tin nitride (space group P31c) by GGA-PBEsol → θ_D from elastic constants 358.9 K
ZrMoN2 (space group P-3m1), +1% biaxial strain in the (0001) plane by GGA-PBE → strain energy 3.435 meV/atom, mean in-plane stress σ_∥ (positive = tensile) 4.799 GPa
Ag2CuTi (space group P4/mmm), at 16 GPa by LDA → D(E) averaged from about 0.2 eV below to about 0.2 eV above E_F 1.432 states/eV per atom, average band velocity magnitude at E_F 2.047 10⁵ m/s, spin polarization near the Fermi level 33.75 %, highest spin magnetic moment among all atomic sites 0.734 μB
W3MoO12 (space group P4/mmm) by LDA → lattice parameter a 7.571 Å, unit cell dimension c 3.786 Å, mass density 6.423 g cm⁻³, average nearest-neighbour interatomic distance 1.891 Å, shortest bond length from Mo to its first coordination sphere 1.887 Å, d_max from Mo to its first coordination shell 1.893 Å
B6N5As (space group R32) by rev-vdW-DF2 → formation enthalpy -0.71 eV/atom
ordered Hf0.5Zr0.25Ti0.25O2 (space group Cm), under uniaxial strain of +1.5% in the [001] direction by GGA-PBEsol → m_e* 0.98 m0
SrPd2Ge2 (space group I4/mmm) by GGA-PBEsol → mass density 7.614 g cm⁻³, average nearest-neighbour interatomic distance 2.677 Å, lattice parameter a 4.366 Å, unit cell dimension c 10.20 Å, avg. NN distance at the Sr site (16 neighbors) 3.356 Å [experimental value: a = 4.422, c = 10.131 Å (ThCr2Si2 type, polycrystal, powder X-ray diffraction)]
ReSSe (space group P-6m2) by LDA → D(E) averaged from about 0.2 eV below to about 0.2 eV above E_F 0.867 states/eV per atom
hexagonal gallium nitride by GGA-PBE → formation enthalpy -0.47 eV/atom [experimental value: formation enthalpy -160 kJ/mol, or -0.85 eV/atom]
Ti2Ga2SnGe (space group P4mm), -1.2% biaxial strain in the (001) plane by GGA-PBEsol → D(E) averaged from about 0.2 eV below to about 0.2 eV above E_F 0.598 states/eV per atom, strain energy 2.850 meV/atom, mean in-plane stress σ_∥ (positive = tensile) -2.327 GPa
WPI (space group P-6m2) by LDA → cell volume per atom 19.6 Å^3/atom
BiAsSe2Te (space group R3m) by HSE → calculated lowest direct band-gap energy E_dir 0.760 eV
MoPt2Si3 (space group Pmc21) by r²SCAN → cell volume per atom 14.7 Å^3/atom [experimental value: volume 14.57 Å³/atom (293 K, diffraction)]
LuGa3 (space group Pm-3m) by GGA-PBEsol (remark: without LO-TO splitting) → highest-frequency Γ mode without LO–TO splitting 187 cm⁻¹
Hf4CN2 (space group I-4m2), -1.6% (100) biaxial strain by GGA-PBEsol → D(E) averaged from about 0.2 eV below to about 0.2 eV above E_F 0.517 states/eV per atom, mean in-plane stress σ_∥ (positive = tensile) -7.199 GPa
TaPt3S6Se2 (space group P2/m) by PBE+D3(BJ) → calculated band gap 0.00 eV
SrAl2B2O7 (space group R32) by PBE+D3(BJ) (remark: doubtful) → harmonic mean of the directional hole effective masses 4.775 m0
AgAl (space group Pmmn), +2.4% (010) biaxial strain, out-of-plane dimension fixed by r²SCAN (remark: doubtful: it includes the strain energy of another functional's geometry) → strain energy 26.60 meV/atom
SiO2 (space group I41/amd), -2.4% uniaxial strain along [100], other dimensions held by SevenNet-0+D3(BJ) (machine-learned potential) → strain energy 7.466 meV/atom, uniaxial stress (+ tensile, − compressive) -12.02 GPa
Sn3Si7 (space group R3m), -3% biaxial strain in the (0001) plane, other dimensions held by GGA-PBE → D(E) averaged from about 0.2 eV below to about 0.2 eV above E_F 0.089 states/eV per atom
tetragonal zinc phosphide, under uniaxial strain of +1.6% in the [100] direction by SevenNet-l3i5 (machine-learned potential) → strain energy 1.129 meV/atom, uniaxial stress (+ tensile, − compressive) 1.175 GPa
FeB-type hafnium monosilicide, -3% (001) biaxial strain, out-of-plane dimension fixed by GGA-PBEsol → D(E) averaged from about 0.2 eV below to about 0.2 eV above E_F 0.237 states/eV per atom
Ca3NbCAs2 (space group P-6m2) by MACE-MPA-0 (machine-learned potential) → lowest optical phonon frequency at Γ (imaginary shown as negative) 41.47 cm⁻¹
ordered ScGa0.5Al0.5O3 (space group P-6m2), under uniaxial strain of -1.2% in the [11-20] direction by GGA-PBEsol → unit cell dimension c 11.65 Å, mass density 4.427 g cm⁻³, average nearest-neighbour interatomic distance 1.936 Å, shortest bond length from Al to its first coordination sphere 1.861 Å, d_max from Al to its first coordination shell 1.876 Å, average strain perpendicular to the loading direction 0.385 %